Calculated properties

## tetragonal ZnGa2Se4 (zinc gallium selenide) (#111)
DFT (PBEsol) results
remark: without LO-TO splitting
highest zone-center phonon frequency: 267 cm⁻¹
measured: ZnGa2Se4 (alloy, I-42m): highest zone-centre phonon = 260.4 cm⁻¹ (room-temperature Raman)

## tetragonal Li2 Na1 S4 Ta1 (#111), +3% (001) biaxial strain
DFT (PBEsol) results
lowest optical phonon at the zone centre (negative if imaginary): 63.08 cm⁻¹
mean electronic relative permittivity: 2.659
long-wavelength refractive index (mean over directions): 1.631
birefringence (extraordinary less ordinary index): -0.088

## cubic Pt1 Si1 Ti1 (#216), at 12 GPa
HSE06 hybrid DFT results
calculated smallest direct gap: 2.744 eV

## monoclinic Fe1 Mn2 (#15)
r2SCAN meta-GGA results
volume: 10.2 Å³ per atom